Calculated properties

Calculations on TbScO3 [Pnma] with AM05 (remark: 4f levels left out) yield a calculated band gap of 4.5 eV. When TbScO3 (Pnma) is measured, the band gap is 5.61 eV (film, ellipsometry).
Calculations on chalcopyrite ZnSiAs2 [I-42d] with HSE06+D3 yield a calculated band gap of 1.7 eV. In the lab, it shows a band gap of 1.7 eV.